Within EAM (force field), PtAu₄Ag₄ (space group I4/mmm) is found to have a V/N of 16.5 Å³/atom.
C₆H₃I₃ (space group P2₁2₁2₁) was studied in PET-MAD-S 1.6+D3(BJ) (machine-learned potential), where its V/N equals 18.5 Å³/atom. In experiments on it, the volume is 18.62 Å³/atom (161 K, diffraction).
Within rev-vdW-DF2, 2H-MoSSe (space group P6₃mc) is found to have a V/N of 18.7 Å³/atom.
Au₄Hg₃ (space group Immm) was studied in HSE06 (remark: doubtful: it relaxed to a cell whose proportions differ from the given one's by over 8%), where its V/N equals 19.2 Å³/atom.
Within rVV10, F (space group R-3m) (at 8 GPa) (remark: doubtful: two programs disagree under rVV10) is found to have a V/N of 10.4 Å³/atom.
Within PBEsol, Ta₂Se₃ (space group P2₁/m) is found to have a V/N of 19.4 Å³/atom.
YCl3 (space group P63/m) was studied in PBEsol, where its V/N equals 23.0 Å³/atom. As measured, YCl3 (C2/m) has a volume of 31.05 Å³/atom (diffraction).
ordered Hf₀.₅Ti₀.₅Pd₃ (space group P4/mmm) was studied in r2SCAN, where its V/N equals 15.3 Å³/atom.
Within SevenNet-l3i5 (machine-learned potential), ordered Hf₀.₂₅Zr₀.₇₅N (space group C2/m) ([100] axis strained uniaxially by +0.75%) is found to have a V/N of 12.2 Å³/atom.
MgZrAu (space group P6̄2m) was studied in PBEsol, where its V/N equals 19.5 Å³/atom.
Within rVV10, C₂H₅NO₂ (space group P1) (external pressure of 4 GPa) is found to have a V/N of 6.9 Å³/atom. As measured, C2H5NO2 (P1) at ambient pressure has a volume of 7.68 Å³/atom (100 K, diffraction).
Sc₂MnNi₃ (space group Cmmm) was studied in PBEsol, where its V/N equals 14.0 Å³/atom.
C2H9N4O4As (space group Cc) was studied in HSE06+D3, where its V/N equals 9.2 Å³/atom.
Within HSE06, V₇Cr (space group I4/mmm) is found to have a V/N of 12.8 Å³/atom.
C₄H₁₂Br₄FeAs (space group F4̄3m) was studied in r²SCAN+rVV10, where its V/N equals 15.0 Å³/atom.
VWFe (space group P4/nmm) was studied in PBEsol, where its V/N equals 13.2 Å³/atom.